BiSbOSe2 (space group Cmc21); GGA-PBEsol; volume 23 Å³ per atom
M-YTaO₄; PET-OMAD-S (machine-learned potential); volume 12 Å³ per atom [experimental value: YTaO4 (P2/c): volume 12.21 Å³/atom (diffraction)]
TiPt3In2 (space group P4/mmm); GGA-PBEsol; volume 17 Å³ per atom
AgInSn (space group P4₂/mmc, tetragonal); LDA; volume 23 Å³ per atom
V₇Cr (space group I4/mmm, tetragonal), +1.5% isotropic strain within the (001) plane; r2SCAN-L; volume 13 Å³ per atom
KSbO₂ (space group C2/c, monoclinic); r²SCAN; volume 19 Å³ per atom
PbHgSTe (space group Pmm2, orthorhombic); LDA; volume 33 Å³ per atom
ordered CuIn₀.₅Al₀.₅Se₂ (space group I-4, tetragonal), -0.75% isotropic strain within the (001) plane; LDA; volume 22 Å³ per atom
Sr₂BN₂H (space group R-3m, rhombohedral); LDA; volume 18 Å³ per atom
Ti₂YS (space group R3m, rhombohedral); BEEF-vdW; volume 20 Å³ per atom
TeBr₃ (space group Cm, monoclinic), pressurized to 1.5 GPa; optB88-vdW; volume 32 Å³ per atom
MgCd₂SeSTe (space group Cm, monoclinic); vdW-DF2; volume 32 Å³ per atom